| crystal | symmetry | theory | result | measured |
|---|---|---|---|---|
| PaPtZn | P6₃/mmc | r²SCAN | atomic volume 19 Å^3/atom | - |
| GdNiZnGa₃ | Cmcm | r2SCAN+rVV10 | magnetic moment per atom 0.0 μB/atom | - |
| rutile niobium dioxide | - | PBE | atomic volume 12 Å^3/atom | NbO2 (I41/a): volume = 11.71 Å³/atom (diffraction) |
| LiTiCl₃ | F222 | r2SCAN+U+rVV10 | atomic volume 21 Å^3/atom | - |
| GdLuCu₂Se₄ | Pc | r2SCAN+rVV10 | heat of formation -1.4 eV atom⁻¹ | - |
| FeNi₃ | R-3m | r²SCAN | largest atomic magnetic moment 3.18 μB; magnetisation μ_0M 1.41 T; magnitude of the spin polarization at the Fermi level 52 %; energy by which FM order is favored over the best competing order 69 meV per magnetic atom | FeNi3 (Pm-3m): ordered moment = 2.75 μB (for Fe, neutron diffraction); FeNi3 (fcc): saturation magnetisation = 1.265 T (300 K) |
| α-lead(II) oxide | - | r2SCAN+rVV10 | heat of formation -1.3 eV atom⁻¹ | formation enthalpy = -51.5 kcal/mol (litharge, 298 K) |
| VSeCl | I4₁md | r²SCAN | magnetic moment per atom 0.7 μB/atom | - |
| HgIn2Te4 | I-42m | r²SCAN | calculated E_g (direct) 0.87 eV | band gap = 0.9 eV (defect stannite, single crystal, 300 K, direct, E perpendicular to c, electroreflectance) |
| LaOBr | P4/nmm | PBE | atomic volume 25 Å^3/atom | volume = 21.07 Å³/atom (diffraction) |
| Na₂TiO₃ | Cmc2₁ | r²SCAN | ρ 2.73 g cm⁻³; energy above the lowest-energy combination of other phases 34 meV/atom; atomization energy per atom 5.19 eV atom⁻¹ | Na2TiO3 (phase not stated): density = 3.19 g/cm³ |
| V₈AlSn | R-3m | PBE | heat of formation -0.1 eV atom⁻¹ | - |